Calculated properties

Formula, Symmetry, Case, expt., Theory, Result
rock salt NaF, Fm-3m, r²SCAN-relaxed geometry, band gap 11.6 eV (NaCl structure), G₀W₀@PBE, calculated direct gap Eg^dir 11.37 eV
AgAuTe4, P2/c, -, "b = 4.478 Å (X-ray structure refinement, on the paper's own axes)", BLYP, "a 9.336 angstrom; cell length b 5.043 angstrom; lattice parameter c 10.512 angstrom; ∠(a, c) 123.93 °"